First-principles data

| formula | space group | system | theory | longitudinal wave speed c_L in a polycrystal [km/s] | v_t (polycrystal) [km/s] | Debye temperature Θ_D from the average sound velocity [K] | measured |
|---|---|---|---|---|---|---|---|
| rock-salt ZnPo | - | - | HSE06 | 3.005 | 1.506 | 169.9 | - |
| cadmium iridium oxide Cd2IrO4 | P2/m, #10 | using the Mn2IrO4 cell parameters | PBEsol | 5.182 | 1.930 | 295.2 | - |
| Pd7Cu | Fm-3m | - | EAM (force field) | 4.693 | 2.089 | 288.3 | - |
| Co6In5Al intermetallic | Cmmm, #65 | - | PBEsol | 4.882 | 2.353 | 326.4 | - |
| CsCl-type RuTi | - | - | MACE-MPA-0 (machine-learned potential) | 6.580 | 3.465 | 472.3 | - |
| HfAu4Zn | F-43m | on the lattice of HfCu4Zn | PET-OMat-S (machine-learned potential) | 5.956 | 2.453 | 345.2 | - |
| niobium selenide Nb3Se | Pm-3n, #223 | - | PET-OMAD-S (machine-learned potential) | 5.473 | 3.007 | 391.1 | - |
| titanium iron silicide TiFe2Si | Fm-3m, #225 | using the TiFe2Ge cell parameters | PET-OMat-S (machine-learned potential) | 7.356 | 4.440 | 637.0 | - |
| HfCu4Zn | F-43m | - | PET-OMat-S (machine-learned potential) | 4.547 | 2.369 | 329.7 | - |
| MnRu4Pb3 intermetallic | I4/mmm, #139 | - | PBEsol | 4.328 | 2.071 | 271.9 | - |
| AuCu7 intermetallic | Fm-3m, #225 | - | EAM (force field) | 3.695 | 1.582 | 229.3 | - |
| Pt | Fm-3m | - | MACE-MPA-0 (machine-learned potential) | 3.914 | 1.544 | 207.9 | longitudinal speed of sound 4.08 km/s (polycrystal), transverse speed of sound 1730 m/s (293 K), Debye temperature 240 K (low-temperature value) |
| magnesium cadmium germanide MgCdGe | F-43m, #216 | - | PET-OMAD-S (machine-learned potential) | 4.015 | 2.114 | 252.5 | - |
| W3Pt intermetallic | Pm-3n, #223 | using the V3Pt cell parameters | HSE06 | 5.919 | 2.717 | 382.7 | - |
| ordered AlSb0.875As0.125 | Fmm2, #42 | - | PBEsol | 4.782 | 2.673 | 290.1 | - |
| TaPd intermetallic | R-3m, #166 | - | vdW-DF3-opt1 | 4.564 | 2.206 | 291.9 | - |
| lithium tantalum oxide LiTaO3 | Pm-3m, #221 | - | PET-OMat-S (machine-learned potential) | 7.278 | 4.033 | 577.6 | LiTaO3 (R3c): longitudinal speed of sound 6.2 km/s (single crystal), Debye temperature 452 K (diffraction, tantalum-rich crystal, X-ray Debye-Waller factor); LiTaO3 (trigonal, R3c): transverse speed of sound 3.514 km/s (298 K, Hill average of measured adiabatic single-crystal elastic constants) |
| HfRh3B | Pm-3m | - | PBEsol | 5.725 | 3.056 | 426.5 | - |
| Cs2PdF6 | Fm-3m | on the lattice of Fr2PdF6 | PET-MAD-S 1.6 (machine-learned potential) | 3.063 | 1.999 | 239.0 | - |
| TiPtPb intermetallic | F-43m, #216 | - | PET-OMAD-S (machine-learned potential) | 3.982 | 1.907 | 233.5 | - |
| iron gallium nitride Fe3GaN | Cmcm, #63 | - | PBEsol | 6.393 | 3.281 | 503.8 | - |
| titanium iridium rhodium arsenide Ti4IrRh3As4 | P-43m, #215 | using the Hf4IrRh3As4 cell parameters | PET-OMAD-S+D3(BJ) (machine-learned potential) | 4.988 | 2.580 | 329.5 | - |
| Pt3PdNi4 | Pmm2 | - | PBEsol | 4.844 | 2.364 | 337.6 | - |
| GaNi4Mn4Nb4Si3 | P-43m, #215 | - | MACE-MPA-0 (machine-learned potential) | 5.366 | 2.312 | 330.6 | - |
| CoPtAs | F-43m | - | PET-OMat-S (machine-learned potential) | 4.123 | 1.492 | 203.2 | - |
| Nb6GaPb intermetallic | Pm-3, #200 | - | SevenNet-0 (machine-learned potential) | 5.005 | 2.261 | 287.2 | - |
| AlGeP | P3m1, #156 | - | PBEsol | 6.475 | 3.718 | 443.5 | - |
| Hf2CoIn intermetallic | P4/mmm, #123 | - | PBEsol | 3.682 | 1.595 | 204.5 | - |
| sodium calcium tantalum oxide NaCa4Ta3O12 | Im-3m, #229 | - | MACE-MPA-0 (machine-learned potential) | 5.990 | 3.021 | 425.1 | - |
| Cs2KInF6 | Fm-3m | on the lattice of Cs2KNiF6 | PET-OMat-S (machine-learned potential) | 4.101 | 2.071 | 259.2 | - |
| Fe3CoNi2 | C2/m | on the lattice of Fe3CoPd2 | PBEsol | 4.648 | 2.481 | 356.1 | - |
| sodium barium mercury antimonide NaBaHgSb | F-43m, #216 | - | PET-OMat-S+D3(BJ) (machine-learned potential) | 2.662 | 1.393 | 146.8 | - |